crystal & symmetry & system & functional & remark & result & measured \\
\hline
Zr$_2$GeSiO$_8$ & I$\bar{4}$ & -1% biaxial strain parallel to (001) & CHGNet 0.3.0 (machine-learned potential) & - & energy difference ΔE with respect to the unstrained lattice 2.169 meV/atom; average in-plane stress (tensile positive) -3.425 GPa & - \\
Ti2CoCu & P4mm & - & EAM (force field) & without LO-TO splitting & highest phonon wavenumber at q = 0 (without LO–TO splitting) 277 cm^-1 & - \\
TlHgCl$_3$ & Pm$\bar{3}$m & - & DFT-r2SCAN & - & V/N 29.1 Å3/atom & - \\
wurtzite CdSe & P6$_3$mc & +1.6% biaxial strain parallel to (0001) & PW91 & - & V/N 29.7 Å3/atom & unstrained CdSe (P63mc): volume = 28.05 Å³/atom (diffraction) \\
PdPtSe$_2$S$_2$ & - & nanosheet, uniaxial strain ε$_{xx}$ = +2.25%, x ∥ shortest lattice vector & optB88-vdW & - & energy difference ΔE with respect to the unstrained lattice 3.985 meV/atom; uniaxial membrane stress (negative in compression) 1.073 N/m & - \\
CuZr & Cm & - & DFT-PBEsol & - & a 6.409 Å; b lattice parameter 8.164 Å; lattice parameter c 5.352 Å; mass per unit volume 7.607 g/cm³; nearest-neighbor distance averaged over all atoms 2.615 Å; β (conventional cell) 105.2 degrees & CuZr (amorphous, metallic glass): density = 7.33 g/cm³ \\
AgSn & Pmmn & - & DFT-PBE & - & mass per unit volume 8.350 g/cm³; nearest-neighbor distance averaged over all atoms 2.998 Å; a 3.239 Å; b lattice parameter 4.053 Å; lattice parameter c 6.863 Å; average nearest-neighbor distance at the 12-coordinate Sn site 3.263 Å & - \\
ordered In$_{0.5}$Ga$_{0.5}$S & R3m & cell parameters taken from InGaSe$_2$ & PBE+D3(BJ) & - & single-crystal elastic constant C33 6.29 GPa; single-crystal elastic constant C44 5.57 GPa & - \\
NbTaRuCo5 & Pmm2 & at 2.5 GPa & DFT-r2SCAN & - & longest Nb–neighbour distance in the first coordination sphere 2.612 Å; volume change -0.917 % & - \\
Cd$_3$Zn$_3$S$_4$Se$_2$ & P3m1 & -3% biaxial strain parallel to (0001) & DFT-PBE & - & a 3.952 Å; lattice parameter c 20.63 Å; mass per unit volume 4.877 g/cm³; nearest-neighbor distance averaged over all atoms 2.431 Å; shortest bond length from Zn to its first coordination sphere 2.341 Å; longest Zn–neighbour distance in the first coordination sphere 2.465 Å & - \\
Mo & - & - & DFT (LDA) & - & density of states N(E) averaged over approximately E$_F$ ± 0.2 eV 0.639 states/eV per atom; mean carrier speed at the Fermi energy 7.704 10⁵ m/s & - \\
VW$_2$CN$_2$ & P3m1 & - & PET-MAD-S 1.6 (machine-learned potential) & - & V/N 9.8 Å3/atom & - \\
GaB$_5$As$_6$ & Pmm2 & -3% [001] uniaxial strain, lateral dimensions fixed & DFT-r2SCAN & - & calculated band gap E$_g$ 0.41 eV & - \\
SnSi$_2$Ge$_3$ & P3m1 & -0.8% biaxial strain parallel to (11$\bar{2}$0) & GFN1-xTB (tight binding) & - & energy difference ΔE with respect to the unstrained lattice 1.222 meV/atom; average in-plane stress (tensile positive) -0.963 GPa & - \\
Hf$_2$TiVO$_8$ & Cm & (001) in-plane biaxial strain of +3.6%, no out-of-plane cell relaxation & DFT-PBEsol & - & net magnetization 0.08 Bohr magnetons per atom & - \\
GaBAs$_2$ & R3m & +2% biaxial strain parallel to (10$\bar{1}$0) & PBE+D3 & - & energy difference ΔE with respect to the unstrained lattice 9.102 meV/atom; average in-plane stress (tensile positive) 3.808 GPa & - \\
MoFeB & Fmmm & +2% biaxial strain parallel to (001) & SevenNet-0 (machine-learned potential) & - & V/N 11.1 Å3/atom & - \\
In2PBr & Pmn21 & - & PBE+D3(BJ) & - & calculated band gap E$_g$ 0.25 eV & - \\
PtAu & P-6m2 & - & SevenNet-l3i5 (machine-learned potential) & - & isotropic shear modulus μ (Hill approximation) 43.95 GPa; E$_{Hill}$ 122.7 GPa; ΔE relative to the CuPt-type structure 18.84 meV/atom; Poisson's ratio (Voigt–Reuss–Hill average) 0.395; v$_L$ (polycrystal) 3.627 km s⁻¹; shear sound speed (polycrystalline) 1.509 km s⁻¹ & - \\
zinc-blende AlP & - & +1.5% strain applied along the [001] axis & DFT-PBEsol & - & softest optical mode frequency at q = 0 (negative if unstable) 431.3 cm^-1; mean high-frequency relative permittivity 8.349; zero-frequency electronic refractive index (directional average) 2.889; signed birefringence (n$_ε$ − n$_ω$) 0.019 & unstrained AlP (F-43m): electronic permittivity = 7.5 (300 K), refractive index = 3.027 \\
SrCaCu$_2$S$_4$ & P4/mmm & - & SevenNet-l3i5 (machine-learned potential) & - & isotropic shear modulus μ (Hill approximation) 22.40 GPa; E$_{Hill}$ 60.07 GPa; single-crystal elastic constant C11 110.3 GPa; single-crystal elastic constant C12 61.61 GPa; single-crystal elastic constant C13 32.44 GPa; single-crystal elastic constant C33 98.50 GPa & - \\
Li$_2$MnN$_2$ & P$\bar{3}$m1 & -0.75% strain applied along the [1$\bar{1}$00] axis & DFT-r2SCAN & - & highest spin moment of any atom 2.664 μB; energy difference ΔE with respect to the unstrained lattice 0.484 meV/atom; uniaxial stress (tension positive) -2.502 GPa & - \\
MnPtNiGa & F$\bar{4}$3m & - & DFT-PBE & - & density of states N(E) averaged over approximately E$_F$ ± 0.2 eV 0.624 states/eV per atom; mean carrier speed at the Fermi energy 4.788 10⁵ m/s; spin polarization ratio near the Fermi energy -30.30 %; highest spin moment of any atom 3.605 μB & - \\
half-Heusler NiTiSb & - & - & DFT-PBEsol & without LO-TO splitting & highest phonon wavenumber at q = 0 (without LO–TO splitting) 227 cm^-1 & - \\